Computed values

Q: What does HSE give for ScInN2 in C2/m (+1.2% uniaxial strain along [001])?
A: The calculated smallest direct gap is 2.610 eV.

Q: What does GGA-PBEsol give for ordered Ba<sub>0.5</sub>Sr<sub>0.5</sub>SbO<sub>2</sub>Cl in Amm2?
A: The calculated smallest direct gap is 3.051 eV.

Task: estimate the HSE result for Cu3 In1 O6 Y2 in C2/m (at 8 GPa).
Answer: calculated smallest direct gap 3.436 eV

Task: estimate the HSE03 result for ordered Ge<sub>0.125</sub>Si<sub>0.875</sub> in I-42m ((001) biaxial strain, ε = +3%).
Answer: calculated smallest direct gap 0.669 eV

Task: estimate the B3LYP+SOC result for ordered PbS<sub>0.5</sub>Se<sub>0.5</sub> in I-42d.
Answer: calculated smallest direct gap 1.479 eV
Measurements on PbS0.5Se0.5 (alloy, Fm-3m) find a band gap of 0.33 eV (300 K).

Q: What does HLE17 give for Ca1 I1 N1 Sr1 in R3m?
A: The calculated smallest direct gap is 2.666 eV.

Task: estimate the DD-RSH-CAM+SOC result for ordered Mg<sub>0.25</sub>Cd<sub>0.75</sub>Te in P3m1.
Answer: calculated smallest direct gap 1.916 eV

Task: estimate the DD-RSH-CAM result for Al1 Ga4 Sb6 Sc1 in P3m1.
Answer: calculated smallest direct gap 0.994 eV

Task: estimate the HISS result for stannite Cu2GeS4Zn.
Answer: calculated smallest direct gap 2.162 eV
In experiments on it, the band gap is 2.25 eV (stannite, 300 K, direct).

Task: estimate the WC result for LiAgAl2Se4 in I-42m (+5.4% shear strain between [110] and [001]).
Answer: calculated smallest direct gap 1.468 eV

Task: estimate the HSE result for ordered Sn<sub>0.125</sub>Ge<sub>0.625</sub>Si<sub>0.25</sub> in Pmm2.
Answer: calculated smallest direct gap 0.837 eV

Task: estimate the HSE06+D3(BJ) result for O2 P4 S2 Se1 Te1 in Cm.
Answer: calculated smallest direct gap 1.388 eV and hole mass (harmonic mean over directions) 0.360 m_e

Q: What does r²SCAN+SOC give for ordered AlP<sub>0.5</sub>Sb<sub>0.5</sub> in R3m?
A: The calculated smallest direct gap is 0.746 eV.

Task: estimate the HISS+SOC result for Cs1 H6 K1 Rb1 Rh1 in P3m1.
Answer: calculated smallest direct gap 3.467 eV

Task: estimate the GGA-PBEsol result for ordered Ga<sub>2</sub>CS<sub>0.5</sub>Se<sub>0.5</sub> in I-4.
Answer: calculated smallest direct gap 1.332 eV

Q: What does HSE give for Cd1 Li2 Se1 Si1 Te3 in Cm?
A: The calculated smallest direct gap is 2.023 eV.

Task: estimate the MS-B86bl result for ordered Mg<sub>0.25</sub>Cd<sub>0.25</sub>Hg<sub>0.5</sub>Se in I-42m (uniaxial strain ε = +1.6% along [100]).
Answer: calculated smallest direct gap 0.461 eV

Task: estimate the LDA result for Ga1 O1 in Imm2.
Answer: calculated smallest direct gap 1.405 eV

Task: estimate the MS2 result for Ba2 Ca1 O6 Se1 in Fm-3m.
Answer: calculated smallest direct gap 2.846 eV

Q: What does DD-r²SCANH give for Li2SrGeS4 in I-42m?
A: The calculated smallest direct gap is 3.934 eV.
In the lab, it shows a band gap of 3.75 eV (powder, optical absorption edge).

Q: What does ωB97X give for zinc-blende ZnS in F-43m ((111) biaxial strain, ε = +1%)?
A: The calculated smallest direct gap is 7.888 eV.
When unstrained ZnS (zincblende, F-43m) is measured, the band gap is 3.7 eV (300 K).

Q: What does HSE give for ordered Cd<sub>0.5</sub>Hg<sub>0.25</sub>Zn<sub>0.25</sub>S in P3m1?
A: The calculated smallest direct gap is 1.667 eV.

Q: What does r²SCANh give for K2 Na2 Te4 Ti1 in C222?
A: The calculated smallest direct gap is 2.209 eV.

Task: estimate the HSE result for YSc2InN4 in R3m.
Answer: calculated smallest direct gap 2.668 eV

Task: estimate the HSE result for ordered Sn<sub>0.4</sub>Ge<sub>0.6</sub>S<sub>0.4</sub>Se<sub>0.6</sub> in R3m (uniaxial strain ε = -0.75% along [0001]).
Answer: calculated smallest direct gap 0.498 eV

Q: What does SCAN give for ordered Ga<sub>0.25</sub>Al<sub>0.75</sub>Sb<sub>0.25</sub>As<sub>0.75</sub> in P3m1?
A: The calculated smallest direct gap is 0.202 eV.

Q: What does LDA (VWN) give for Pt1 Si1 Ti1 in F-43m (at 2 GPa)?
A: The calculated smallest direct gap is 1.669 eV.

Task: estimate the DD-r²SCANH result for O6 S1 Sr1 Zr1 in P312 (+3.6% shear deformation between [11-20] and [0001]).
Answer: calculated smallest direct gap 5.450 eV

Task: estimate the BLYP result for In1 O3 Y1 in Pnma.
Answer: calculated smallest direct gap 2.932 eV

Q: What does HSE give for Mg1 S3 Zn2 in P-3m1?
A: The calculated smallest direct gap is 2.277 eV.

Q: What does HSE give for LuBO3 in Pmmn?
A: The calculated smallest direct gap is 5.689 eV.

Task: estimate the LC-ωPBE result for Cd1 Na1 P1 in F-43m.
Answer: calculated smallest direct gap 5.417 eV